When tetragonal europium carbide (EuC2) (space group I4/mmm, #139) is calculated with PBEsol, the unit cell dimension a is 3.809 Å, the unit-cell parameter c is 6.412 Å, the ρ is 6.282 g/cm^3, the average nearest-neighbor distance ⟨d_NN⟩ is 1.708 Å, the smallest first-neighbour distance of europium is 2.567 Å and the maximum first-shell Eu–neighbour separation r_max is 2.768 Å.

When trigonal BBaBrO3Pb (space group P3, #143) ((0001) plane strained biaxially by -1.2%) is calculated with HSE06, the calculated minimum direct band gap is 5.279 eV.

We ran GAM on triclinic Ba4S7SeSn2 (space group P1, #1) and found that its formation enthalpy is -1.3 eV per atom.

When rhombohedral GeInTe (space group R-3m, #166) is calculated with r2SCAN+rVV10, the minimum optical phonon frequency ω_min at the Γ point (imaginary modes negative) is 32.96 cm⁻¹.

We ran PBEsol on trigonal scandium indium yttrium nitride (Sc3In2YN6) (space group P-3m1, #164) and found that its second-order elastic constant C13 is 99.31 GPa, its second-order elastic constant C33 is 365.6 GPa, its second-order elastic constant C44 is 97.64 GPa, its polycrystalline Poisson's ratio ν (Hill average) is 0.249, its polycrystalline P-wave velocity is 7.532 km s⁻¹ and its transverse wave speed c_T in a polycrystalline solid is 4.354 km s⁻¹.

When NaMgBN2 (space group I-4m2) is calculated with HSE06, the calculated band-gap energy is 3.1 eV.

We ran HSE06 on LiAgCdSiSe3Te (space group P1) and found that its formation enthalpy is -0.6 eV per atom.

We ran rigid-ion Morse (force field) on SrSiO3 (space group Pm-3m) (+3% uniaxial strain along [110], other dimensions held) and found that its strain energy per atom is 11.48 meV atom⁻¹ and its uniaxial stress (tension positive) is 11.32 GPa.

When Fe6Al3VSi2 (space group Cmmm) is calculated with PBEsol, the formation enthalpy is -0.6 eV per atom.

We ran CHGNet 0.3.0+D3(BJ) (machine-learned potential) on rhombohedral scandium aluminum nitride (Sc3Al2N5) (space group R-3m, #166) ((0001) plane strained biaxially by +3%) (remark: without LO-TO splitting) and found that its highest phonon wavenumber at q = 0 (without LO–TO splitting) is 630 cm⁻¹.

When tetragonal FeBe3 intermetallic (space group P4/mmm, #123) is calculated with HSE06 (remark: not the ground state; doubtful: it relaxed to a cell whose proportions differ from the given one's by over 8%), the V/N is 9 Å^3/atom.

We ran HSE06 on orthorhombic Al5AsP4 (space group Imm2, #44) (at 4 GPa) and found that its calculated minimum direct band gap is 2.040 eV.

When tetragonal Ta2Pt2In intermetallic (space group I4/mmm, #139) is calculated with r²SCAN, the DOS within ~0.2 eV of E_F is 0.381 states/eV per atom, the isotropically averaged Drude plasma energy is 4.595 eV, the ω_p (basal plane) is 5.130 eV, the ω_p ∥ c is 3.270 eV, the direction-averaged ρλ is 16.02 10⁻¹⁶ Ω m² and the ρ_0λ within the basal plane is 12.82 10⁻¹⁶ Ω m².

We ran mBJ on B1 CdS (uniaxial strain ε = +1% along [110]) and found that its calculated band-gap energy is 1.7 eV. As measured, unstrained CdS (P63mc) has a band gap of 2.4 eV (bulk).

When HgZnSe2 (space group Cm) (at 1 GPa) is calculated with PBEsol, the calculated band-gap energy is 0.0 eV.

We ran rMS-RPBEl on CuAu-ordered CuInSe2 and found that its V/N is 25 Å^3/atom. In experiments on CuInSe2 (I-42d), the volume is 24.26 Å³/atom (diffraction).

We ran r2SCAN+D3(BJ) on triclinic Br5H2In (space group P1, #1) (in the H2GaBr5 lattice) and found that its average nearest-neighbor distance ⟨d_NN⟩ is 1.918 Å and its ⟨d⟩ from the In site to its 4 NNs is 2.536 Å.

When tetragonal Co4Zn intermetallic (space group I4/m, #87) (at 4 GPa) is calculated with r²SCAN, the DOS within ~0.2 eV of E_F is 0.678 states/eV per atom, the spin polarisation in the vicinity of the Fermi level is -59.24 % and the maximum spin magnetic moment on a single atom is 1.822 μB.

We ran optB86b-vdW on triclinic Hf3SSe2Te3 (space group P1, #1) and found that its DOS within ~0.2 eV of E_F is 0.076 states/eV per atom.

We ran BEEF-vdW on tetragonal barium indium oxide (Ba3In2O6) (space group I4/mmm, #139) (+1.5% shear, axes [110] and [001]) and found that its strain energy per atom is 0.478 meV atom⁻¹ and its σ_shear is 0.558 GPa.

We ran BEEF-vdW on tetragonal BaCdCu2Zn intermetallic (space group I-4m2, #119) (in the BaCdAu2Zn lattice) and found that its DOS within ~0.2 eV of E_F is 0.461 states/eV per atom.

We ran HSE06 on BaRhGeSi2 (space group I4mm) and found that its V/N is 20 Å^3/atom.

We ran PET-MAD-S 1.6 (machine-learned potential) on orthorhombic indium gallium nitride (In4GaN5) (space group Immm, #71) (remark: without LO-TO splitting) and found that its highest phonon wavenumber at q = 0 (without LO–TO splitting) is 597 cm⁻¹.

We ran SevenNet-0+D3(BJ) (machine-learned potential) on cubic beryllium zinc telluride (BeZn3Te4) (space group P-43m, #215) and found that its ΔH_mix relative to ZnTe (F-43m) and BeTe (F-43m) is 15.85 meV atom⁻¹.

When Pb3In2O5Se (space group P4/mmm) is calculated with HSE06, the V/N is 17 Å^3/atom.

When monoclinic Ge2SSbScSe4 (space group Cm, #8) is calculated with PBEsol (remark: doubtful: the cell and its end members may not have kept one structure), the ΔH_mix relative to ScGe2SbSe5 (Cm) and ScGe2SbS5 (Cm) is 0.104 meV atom⁻¹.

When tetragonal strontium gallium aluminum telluride (SrGaAlTe4) (space group P4/nbm, #125) is calculated with r²SCAN (remark: without LO-TO splitting), the highest phonon wavenumber at q = 0 (without LO–TO splitting) is 328 cm⁻¹.

When rhombohedral I2SSr2 (space group R-3m, #166) is calculated with r2SCAN+rVV10, the formation enthalpy is -2.3 eV per atom.

We ran HSE06 on rhombohedral GeHfMg2Se6 (space group R3, #146) and found that its calculated minimum direct band gap is 0.826 eV.

We ran HSE06 on triclinic KO4Se (space group P-1, #2) and found that its calculated band-gap energy is 5.7 eV.

We ran r²SCAN on orthorhombic Zn2Al intermetallic (space group Cmmm, #65) and found that its minimum optical phonon frequency ω_min at the Γ point (imaginary modes negative) is 95.73 cm⁻¹.

When YSH (space group P-6m2) (+1.6% biaxial strain in the (11-20) plane, other dimensions held) is calculated with PBEsol, the strain energy per atom is 5.379 meV atom⁻¹ and the half-trace of the in-plane stress tensor (compression negative) is 3.712 GPa.